First-principles data

In2AlPAs2 (space group I-4m2) was studied in r2SCAN, where its formation energy from the elements equals -0.45 eV atom⁻¹. Within MS2, CuBaAs (space group P-6m2) is found to have a formation energy from the elements of -0.76 eV atom⁻¹. Within PET-OMat-S (machine-learned potential), AgTi3 (space group I4/mmm) is found to have a formation energy from the elements of 0.07 eV atom⁻¹. Within vdW-DF, In2PAs (space group R-3m) is found to have a formation energy from the elements of 0.00 eV atom⁻¹. Cd2PbS3 (space group I-4m2) was studied in PBEsol, where its formation energy from the elements equals -0.48 eV atom⁻¹. NiCoSi2 (space group P4/mmm) was studied in PET-OMat-S (machine-learned potential), where its formation energy from the elements equals -0.35 eV atom⁻¹. beta-NaN3 was studied in LDA, where its formation energy from the elements equals -0.47 eV atom⁻¹. In experiments on it, the formation enthalpy is 21 kJ/mol. Within PBEsol, WVN (space group P4/nmm) is found to have a formation energy from the elements of -0.47 eV atom⁻¹. Ti2VCN2 (space group I4mm) was studied in PBE (remark: doubtful: it includes the strain energy of another functional's geometry), where its formation energy from the elements equals -1.22 eV atom⁻¹. HfZrBSi (space group P4/mmm) was studied in LDA, where its formation energy from the elements equals -0.41 eV atom⁻¹. Within PBE, TiRhCoAl (space group P4mm) is found to have a formation energy from the elements of -0.73 eV atom⁻¹. Mo3Ag (space group Pm-3n) was studied in BLYP, where its formation energy from the elements equals 0.41 eV atom⁻¹. Pt2In3 (space group P-3m1) was studied in r2SCAN, where its formation energy from the elements equals -0.60 eV atom⁻¹. Within r2SCAN, PbSe2 (space group P42/mnm) is found to have a formation energy from the elements of 0.03 eV atom⁻¹. Within PET-MAD-S 1.6 (machine-learned potential), BaAlGeH (space group P3m1) is found to have a formation energy from the elements of -0.64 eV atom⁻¹. Within PBE, W5Nb3 (space group R32) (remark: doubtful: it includes the strain energy of another functional's geometry) is found to have a formation energy from the elements of 0.10 eV atom⁻¹. Within PBEsol, NaLi5Sb2 (space group P3m1) is found to have a formation energy from the elements of -0.59 eV atom⁻¹. Within r2SCAN, MoAl2 (space group P6/mmm) is found to have a formation energy from the elements of -0.17 eV atom⁻¹. MgCdBeS3 (space group P3m1) was studied in r²SCAN+D3(BJ) (remark: doubtful: it includes the strain energy of another functional's geometry), where its formation energy from the elements equals -1.16 eV atom⁻¹. Within SevenNet-0 (machine-learned potential), beta-MgPd3 (space group Pm-3m) is found to have a formation energy from the elements of -0.49 eV atom⁻¹. cubic perovskite CsCdBr3 (space group Pm-3m) was studied in SCAN, where its formation energy from the elements equals -1.56 eV atom⁻¹. When CsCdBr3 (P63/mmc) is measured, the formation enthalpy is -743 kJ/mol (powder, 298.1 K, solution calorimetry). Cd3STe2 (space group I-4m2) was studied in PET-MAD-S 1.6+D3(BJ) (machine-learned potential), where its formation energy from the elements equals -0.62 eV atom⁻¹. Within r2SCAN, CaCd2Sb2 (space group P-3m1) is found to have a formation energy from the elements of -0.59 eV atom⁻¹. HgZn2S3 (space group I-4m2) was studied in PBEsol, where its formation energy from the elements equals -0.58 eV atom⁻¹. TaVN2 (space group P-6m2) was studied in PET-OMat-S (machine-learned potential), where its formation energy from the elements equals -1.16 eV atom⁻¹. NbVN2 (space group P-6m2) was studied in SevenNet-l3i5 (machine-learned potential), where its formation energy from the elements equals -0.93 eV atom⁻¹. Within r2SCAN, shandite-type Ni3Sn2S2 (space group R-3m) is found to have a formation energy from the elements of -0.40 eV atom⁻¹. BeMgZnTe3 (space group P3m1) was studied in PBE, where its formation energy from the elements equals -0.51 eV atom⁻¹. Within PET-OMAD-S (machine-learned potential), InGaN2 (space group I-42d) is found to have a formation energy from the elements of -0.29 eV atom⁻¹. δ-TiCu (space group P4/mmm) was studied in LDA, where its formation energy from the elements equals -0.05 eV atom⁻¹. In experiments on TiCu (P4/nmm), the formation enthalpy is -22.25 kJ/mol, or -0.1153 eV/atom (calorimetry). Within PET-OMAD-S (machine-learned potential), TaNb (space group P4/nmm) is found to have a formation energy from the elements of 0.00 eV atom⁻¹. Within PW91, Nb2CSn MAX phase is found to have a formation energy from the elements of -0.48 eV atom⁻¹.